Simulation summary

SevenNet-0 (machine-learned potential) predicts that Al$_4$Co$_5$Si in P4/mmm, No. 123 has an enthalpy of formation of -0.64 eV per atom.
PET-OMat-S (machine-learned potential) predicts that CuRu$_2$ in P$\bar{6}$m2, No. 187 has an enthalpy of formation of 0.19 eV per atom.
HSE06 hybrid DFT predicts that ZrSiO$_4$ in F$\bar{4}$3m, No. 216 has an enthalpy of formation of -3.19 eV per atom. Experiment gives ZrSiO4 (zircon, I41/amd) a formation enthalpy of -2033.4 kJ/mol.
DFT-LDA predicts that BiHgMgLi in F$\bar{4}$3m, No. 216 has an enthalpy of formation of -0.38 eV per atom.
DFT-LDA gives InGa$_2$Rh in I$\bar{4}$m2, No. 119 an enthalpy of formation of -0.12 eV per atom.
GGA-PBEsol predicts that ZrHf$_3$O in Pm$\bar{3}$m, No. 221 has an enthalpy of formation of -1.10 eV per atom.
GGA-PBEsol predicts that NbTaSc$_6$O$_2$ in Fm$\bar{3}$m, No. 225 has an enthalpy of formation of -1.11 eV per atom.
HSE06 hybrid DFT predicts that Sn6SiGe3 in R3m has an enthalpy of formation of 0.07 eV per atom.
optB86b-vdW gives Al4BSb5 in R3m (remark: doubtful: it includes the strain energy of another functional's geometry) an enthalpy of formation of 0.06 eV per atom.
HSE06 hybrid DFT predicts that SnCdAg$_2$Se$_4$ in I$\bar{4}$2m, No. 121 has an enthalpy of formation of -0.45 eV per atom. Experiment gives SnCdAg2Se4 (orthorhombic, Cmc21) a formation enthalpy of -300.8 kJ/mol (298 K, EMF).
r2SCAN meta-GGA predicts that RbLi2InCl6 in R-3 has an enthalpy of formation of -1.87 eV per atom.
MS-PBEl predicts that Mo$_3$Ta$_3$Ge$_2$Si in P$\bar{6}$2m, No. 189 has an enthalpy of formation of -0.42 eV per atom.
HSE06 hybrid DFT predicts that Rh2CuSi in Fm-3m (remark: doubtful: it includes the strain energy of another functional's geometry) has an enthalpy of formation of -0.72 eV per atom.
r2SCAN meta-GGA predicts that Mg3Au4Al in P4/mmm has an enthalpy of formation of -0.54 eV per atom.
GGA-PBEsol predicts that TiHfO$_4$ in I4$_1$md, No. 109 has an enthalpy of formation of -3.29 eV per atom. In the lab, TiHfO4 (orthorhombic alpha-PbO2 type, disordered, Pbcn) shows a formation enthalpy of -2034 kJ/mol, or -3.513 eV/atom (powder, 298 K, oxide-melt solution calorimetry with tabulated oxide enthalpies).
HSE06 hybrid DFT predicts that W2MoNi in P4/mmm has an enthalpy of formation of 0.30 eV per atom.
r2SCAN meta-GGA predicts that Al$_2$Hg$_2$Sr in I4/mmm, No. 139 has an enthalpy of formation of -0.36 eV per atom.
rSCAN predicts that YCsSTe in R3m, No. 160 (remark: doubtful: it includes the strain energy of another functional's geometry) has an enthalpy of formation of -1.86 eV per atom.
r2SCAN meta-GGA predicts that Au$_2$LaBaAs$_2$ in P$\bar{3}$m1, No. 164 has an enthalpy of formation of -1.10 eV per atom.
GGA-PBEsol gives Ag2RuBr6 in R-3 (remark: doubtful: it includes the strain energy of another functional's geometry) an enthalpy of formation of -0.43 eV per atom.
PET-MAD-S 1.6 (machine-learned potential) gives AlGa$_3$BAs$_5$ in Imm2, No. 44 an enthalpy of formation of -0.29 eV per atom.
AM05 gives Cu$_2$GeSTeSe in P2$_1$, No. 4 (remark: doubtful: it includes the strain energy of another functional's geometry) an enthalpy of formation of -0.15 eV per atom.
vdW-DF-C09 gives Nb$_4$CN in P$\bar{3}$m1, No. 164 an enthalpy of formation of -0.85 eV per atom.
MACE-MPA-0 (machine-learned potential) predicts that Ni$_4$Sr$_3$BaSi$_4$ in I4mm, No. 107 has an enthalpy of formation of -0.47 eV per atom.
SevenNet-0 (machine-learned potential) predicts that Al$_2$In$_3$P$_2$Sb$_3$ in R3m, No. 160 has an enthalpy of formation of -0.18 eV per atom.
BEEF-vdW gives Ga$_8$AuCuAg$_2$ in I4/mmm, No. 139 an enthalpy of formation of -0.03 eV per atom.
BEEF-vdW gives Sn$_4$NiCo in P4/mmm, No. 123 an enthalpy of formation of -0.09 eV per atom.
WC predicts that Be$_2$MgSb$_2$ in P$\bar{3}$m1, No. 164 (remark: doubtful: it includes the strain energy of another functional's geometry) has an enthalpy of formation of 0.00 eV per atom.
GGA-PBEsol gives RhIrLa in Imma, No. 74 an enthalpy of formation of -0.68 eV per atom.
r2SCAN+D4 gives B$_3$GaSb$_4$ in P3m1, No. 156 (remark: doubtful: it includes the strain energy of another functional's geometry) an enthalpy of formation of 0.32 eV per atom.
RPA@r2SCAN predicts that RhV in Cmmm, No. 65 has an enthalpy of formation of -0.45 eV per atom.
HSE06 hybrid DFT predicts that Pb$_5$Te$_3$SSe in Cm, No. 8 has an enthalpy of formation of -0.50 eV per atom.